Calculated properties

AlGaIn2O6 in Cm
functional: DFT-PBE
ΔHf: -1.83 eV per atom

cubic ZrO2
functional: GW (G0W0 from PBE)
computed energy band gap: 4.67 eV
measured: band gap = 5.8 eV (cubic fluorite, indirect)

LiTl3Ga3Bi in P4mm
functional: DFT-r2SCAN
remark: doubtful: it includes the strain energy of another functional's geometry
ΔHf: 0.00 eV per atom

CSi3 in P-4m2
functional: DFT-r2SCAN
Hill-averaged shear modulus GH: 94.63 GPa
Young's modulus (Voigt–Reuss–Hill average): 229.3 GPa
C11: 227.5 GPa
C12: 74.83 GPa
C13: 82.42 GPa
C33: 260.9 GPa

AlSc2N3 in C2/m, C2/m order with 44% unlike pairs
functional: DFT (LDA)
energy per atom referenced to the C2/m-ordered phase with 50% unlike pairs: -27.28 meV per atom

In6GaSbAs6 in R3m, at 1 GPa
functional: WC
computed energy band gap: 0.00 eV

E-phase NiTiSi, biaxial ε∥ = +3%, (001) plane
functional: r2SCAN+rVV10
computed energy band gap: 0.00 eV

Ag8YRb in C2/m
functional: DFT-PBE
remark: without LO-TO splitting
maximum zone-center phonon frequency (no LO-TO splitting): 158 cm^-1

SnGe2SiO8 in Cmm2
functional: DFT-PBEsol
ΔHf: -1.94 eV per atom

Sn2PO4Cl in Ama2
functional: DFT-PBEsol
unit-cell edge length a: 13.08 Å
cell length b: 8.892 Å
c: 4.753 Å
ρ_calc: 4.421 g cm⁻³
mean nearest-neighbor separation: 1.886 Å
shortest center-to-vertex distance in the O coordination polyhedron: 1.538 Å
measured: a = 13.52, b = 8.673, c = 4.74 Å (diffraction, on the paper's own axes)

Rb3BrI2 in P-3m1
functional: WC
ΔHf: -1.87 eV per atom

Al3S4 in Fd-3m
functional: DFT-PBEsol
unit-cell edge length a: 9.995 Å
ρ_calc: 2.783 g cm⁻³
mean nearest-neighbor separation: 2.330 Å
shortest center-to-vertex distance in the Al coordination polyhedron: 2.291 Å
longest center-to-vertex distance in the Al coordination polyhedron: 2.428 Å